{"compound": "Mo4AlSe8", "space_group": "F-43m", "method": "MACE-MPA-0 (machine-learned potential)", "E_form [eV atom⁻¹]": -0.64}
{"compound": "ZrNbBSi", "space_group": "No. 160", "method": "PET-OMat-S (machine-learned potential)", "arithmetic mean of the Voigt and Reuss shear moduli [GPa]": 73.67, "VRH-averaged elastic modulus E [GPa]": 190.7, "stiffness matrix element C11 [GPa]": 245.0, "stiffness matrix element C12 [GPa]": 95.97, "stiffness matrix element C13 [GPa]": 119.7, "stiffness matrix element C33 [GPa]": 229.5}
{"compound": "GaAl3P2As2", "space_group": "No. 6", "system": "+1.6% uniaxial strain along [001]", "method": "GGA-PBEsol", "longest P bond length in the first coordination shell [angstrom]": 2.398, "mean ε_trans [%]": -0.397}
{"compound": "Pt3NiSi4", "space_group": "Pm", "system": "+1% biaxial strain in the (001) plane", "method": "PET-OMat-S (machine-learned potential)", "volume [Å3/atom]": 14.7}
{"compound": "TiNbN2", "space_group": "P4/mmm", "method": "AM05", "remark": "doubtful: the k-mesh, or the interpolation on it, may be too coarse", "electronic DOS in a window of about ±0.2 eV centered on the Fermi energy [states/eV per atom]": 0.461, "mean magnitude of the group velocity on the Fermi surface [10⁵ m/s]": 7.719}
{"compound": "TaNb3Si3Ge", "space_group": "Pm", "system": "+1.2% uniaxial strain along [001]", "method": "PET-MAD-S 1.6 (machine-learned potential)", "remark": "doubtful: it relaxed to a cell whose proportions differ from the given one's by over 8%", "volume [Å3/atom]": 16.4}
{"compound": "cubic perovskite barium titanate", "system": "+2% biaxial strain in the (001) plane, other dimensions held", "method": "rigid-ion Morse (force field)", "wavenumber of the lowest-lying optical phonon at the Brillouin zone centre (negative if imaginary) [cm^-1]": 179.5}
{"compound": "CsCl-type ruthenium monosilicide", "space_group": "No. 221", "method": "GGA-PBE", "remark": "without LO-TO splitting", "top zone-centre optical mode [cm^-1]": 222}
{"compound": "SnSiO4", "space_group": "No. 109", "system": "+1% uniaxial strain along [001]", "method": "GGA-PBE", "volume [Å3/atom]": 10.4}
{"compound": "MgCdZn2O4", "space_group": "No. 156", "method": "HSE06@PBE", "theoretical E_gap [eV]": 1.93}
{"compound": "Hf3Te4", "space_group": "No. 166", "system": "-0.75% biaxial strain in the (0001) plane", "method": "PBE+D3(BJ)", "remark": "doubtful", "elastic strain energy [meV atom⁻¹]": 0.947}
{"compound": "Ta4VCr2N7", "space_group": "No. 12", "method": "GGA-PBEsol", "remark": "doubtful", "D_calc [g/cm3]": 11.91, "mean distance to the closest neighbouring atom [angstrom]": 2.082, "a [angstrom]": 9.549, "lattice parameter b [angstrom]": 4.258, "lattice constant c [angstrom]": 6.769, "conventional unit cell angle β [degrees]": 98.17}
{"compound": "Zr2GeSiO8", "space_group": "P3", "system": "+1.5% uniaxial strain along [11-20]", "method": "HSE06@PBE", "theoretical minimum direct band gap [eV]": 6.296}
{"compound": "Sc3Al2N5", "space_group": "R-3m", "method": "GGA-PBE", "volume [Å3/atom]": 10.3}
{"compound": "V2MnCoP2", "space_group": "No. 160", "method": "MACE-MPA-0 (machine-learned potential)", "arithmetic mean of the Voigt and Reuss shear moduli [GPa]": 52.30, "VRH-averaged elastic modulus E [GPa]": 145.1, "stiffness matrix element C11 [GPa]": 294.6, "stiffness matrix element C12 [GPa]": 186.4, "stiffness matrix element C13 [GPa]": 178.5, "stiffness matrix element C33 [GPa]": 267.3}
{"compound": "Sc4InAl3N8", "space_group": "No. 12", "method": "GGA-PBE", "volume [Å3/atom]": 10.6}
{"compound": "PbHgTe2", "space_group": "No. 160", "method": "MACE-MPA-0+D3(BJ) (machine-learned potential)", "volume [Å3/atom]": 36.2}
{"compound": "CdMnZnS3", "space_group": "No. 44", "system": "-1.5% biaxial strain in the (001) plane", "method": "GGA-PBEsol", "remark": "doubtful", "hole effective mass (harmonic mean over directions) [m_0]": 2.766}
{"compound": "Rb2AuInI6", "space_group": "No. 123", "method": "PET-OMat-S (machine-learned potential)", "wavenumber of the lowest-lying optical phonon at the Brillouin zone centre (negative if imaginary) [cm^-1]": 11.19}
{"compound": "Y2Ni2SiTe", "space_group": "No. 160", "method": "PET-OMat-S (machine-learned potential)", "remark": "without LO-TO splitting", "top zone-centre optical mode [cm^-1]": 271}
{"compound": "ZrGeO4 (zirconium germanate)", "space_group": "No. 31", "method": "rigid-ion Morse (force field)", "remark": "without LO-TO splitting", "top zone-centre optical mode [cm^-1]": 958, "measured": "ZrGeO4 (I41/a): highest zone-centre phonon 802 cm⁻¹ (powder, Raman spectroscopy)"}
{"compound": "Si3CSn2", "space_group": "No. 156", "system": "+4.5% biaxial strain in the (0001) plane", "method": "r²SCAN", "elastic strain energy [meV atom⁻¹]": 44.98, "average in-plane stress (tensile positive) [GPa]": 7.085}
{"compound": "Sr2RuTaO6", "space_group": "No. 123", "system": "+1.6% biaxial strain in the (001) plane, other dimensions held", "method": "r²SCAN", "electronic DOS in a window of about ±0.2 eV centered on the Fermi energy [states/eV per atom]": 0.209, "near-E_F spin polarization [%]": -80.02, "maximum local spin moment [μB]": 0.831, "average in-plane stress (tensile positive) [GPa]": 7.126}
{"compound": "W2MoReSe8", "space_group": "P3m1", "method": "LAK", "net spin moment [μB/atom]": 0.08}
{"compound": "Mg2Zn2S3Se", "space_group": "Amm2", "method": "optB88-vdW", "volume [Å3/atom]": 22.9}
{"compound": "Na2LiClBr2", "space_group": "No. 156", "system": "-2% biaxial strain in the (0001) plane", "method": "PET-OMat-S (machine-learned potential)", "elastic strain energy [meV atom⁻¹]": 2.726, "average in-plane stress (tensile positive) [GPa]": -0.957}
{"compound": "Si2GeSn", "space_group": "No. 156", "method": "GGA-PBE", "electronic DOS in a window of about ±0.2 eV centered on the Fermi energy [states/eV per atom]": 0.050}
{"compound": "NbS2 (niobium disulfide)", "system": "freestanding sheet", "method": "GGA-PBEsol", "mean distance to the closest neighbouring atom [angstrom]": 2.461, "thickness d from the bottommost to the topmost atom [angstrom]": 3.081, "a [angstrom]": 3.324, "average Nb-site bond length (6 nearest neighbors) [angstrom]": 2.461}
{"compound": "Sr2TiNbO6", "space_group": "No. 123", "method": "r²SCAN+rVV10", "electronic DOS in a window of about ±0.2 eV centered on the Fermi energy [states/eV per atom]": 0.202}
{"compound": "zinc-blende gallium nitride", "system": "+2.25% uniaxial strain along [001]", "method": "GGA-PBE", "theoretical E_gap [eV]": 1.45, "measured": "unstrained GaN (cubic, F-43m): band gap 3.3 eV"}
{"compound": "HfWTi2O8", "space_group": "No. 25", "system": "-1.5% biaxial strain in the (001) plane", "method": "GGA-PBEsol", "volume [Å3/atom]": 17.2}
{"compound": "TiPtAl2", "space_group": "No. 31", "method": "PET-OMat-S (machine-learned potential)", "volume [Å3/atom]": 15.5}